Ni by PBE → longitudinal sound velocity 6.05 km/s, transverse sound velocity 3.28 km/s, Debye temp. 486 K; vs lab value: longitudinal speed of sound 5700 m/s (293 K), transverse speed of sound 3000 m/s (298 K), Debye temperature 440 K (calorimetric)
CaMgSi (No. 62) by rev-vdW-DF2 → longitudinal sound velocity 6.89 km/s, transverse sound velocity 4.29 km/s, Debye temp. 497 K
BaFe2Se3 (Pnma) by BEEF-vdW → longitudinal sound velocity 3.04 km/s, transverse sound velocity 1.68 km/s, Debye temp. 185 K; vs lab value: Debye temperature 435 K (powder, from Debye-model fit to temperature dependence of 57Fe centre shift, Mössbauer centre shift)
cubic FeGe by r2SCAN+rVV10 → longitudinal sound velocity 5.30 km/s, transverse sound velocity 3.11 km/s, Debye temp. 440 K; vs lab value: Debye temperature 390 K (cubic B20, single crystal, calorimetric, low-temperature specific heat)
KCl by r2SCAN → longitudinal sound velocity 4.07 km/s, Debye temp. 234 K; vs lab value: longitudinal speed of sound 3.915 km/s (NaCl structure, polycrystal, derived from elastic constants and density, VRH average), Debye temperature 233 K
α-Ti₃AlC₂ by rVV10 → longitudinal sound velocity 8.80 km/s, transverse sound velocity 5.48 km/s, Debye temp. 767 K; vs lab value: longitudinal speed of sound 8.88 km/s (polycrystal, ultrasonic pulse-echo), transverse speed of sound 5440 m/s (312 MAX phase), Debye temperature 760 K (from elastic constants, elastic measurements)
rock-salt RbCl (No. 225) by MS2 → longitudinal sound velocity 3.15 km/s, transverse sound velocity 1.74 km/s, Debye temp. 169 K; vs lab value: longitudinal speed of sound 3.093 km/s (NaCl structure, polycrystal, derived from elastic constants and density, VRH average), transverse speed of sound 1.65 km/s (298 K), Debye temperature 165 K
Mo₂BC (No. 63) by PBE+D3 → longitudinal sound velocity 8.30 km/s, transverse sound velocity 4.79 km/s, Debye temp. 728 K; vs lab value: Debye temperature 529 K (orthorhombic, calorimetric, counted per Mo atom only)
Nd2Zr2O7 (Fd-3m) by vdW-DF3-opt2 → longitudinal sound velocity 6.77 km/s, transverse sound velocity 3.78 km/s, Debye temp. 522 K; vs lab value: Debye temperature 514 K (pyrochlore, powder, calorimetric, heat capacity)
hcp Dy (No. 194) by optB86b-vdW → longitudinal sound velocity 2.94 km/s, transverse sound velocity 1.70 km/s, Debye temp. 180 K; vs lab value: longitudinal speed of sound 3.07 km/s, transverse speed of sound 1720 m/s, or 1.72 km/s, Debye temperature 158 K (298 K, calorimetric)
Ti₂GeC MAX phase by PBEsol → longitudinal sound velocity 7.49 km/s, transverse sound velocity 4.48 km/s, Debye temp. 627 K; vs lab value: Debye temperature 728 K (211 MAX phase, from elastic constants)
rock-salt LaN by PBE → longitudinal sound velocity 5.60 km/s, transverse sound velocity 3.15 km/s, Debye temp. 393 K; vs lab value: Debye temperature 300 K (B1, calorimetric, computed per mole of metal atoms only, low-temperature specific heat)
Mg₂Pb (No. 225) by vdW-DF3-opt2 → longitudinal sound velocity 3.62 km/s, transverse sound velocity 2.14 km/s, Debye temp. 235 K; vs lab value: Debye temperature 244 K
YNi₂B₂C (No. 139) by revPBE+D3 → longitudinal sound velocity 6.92 km/s, transverse sound velocity 3.56 km/s, Debye temp. 536 K; vs lab value: Debye temperature 537 K (calorimetric, specific heat)
Ca₃Al₂Si₃O₁₂ garnet by r2SCAN+D3 → longitudinal sound velocity 9.42 km/s, transverse sound velocity 5.53 km/s, Debye temp. 838 K; vs lab value: longitudinal speed of sound 9.31 km/s (grossular, 298 K, Voigt-Reuss-Hill average), transverse speed of sound 5.498 km/s (295 K, Voigt-Reuss-Hill average of measured elastic constants), Debye temperature 816 K (single crystal, from elastic constants, mean sound speed from measured single-crystal elastic constants)
Co₃Sn₂S₂ (No. 166) by rev-vdW-DF2 → longitudinal sound velocity 5.09 km/s, transverse sound velocity 2.86 km/s, Debye temp. 380 K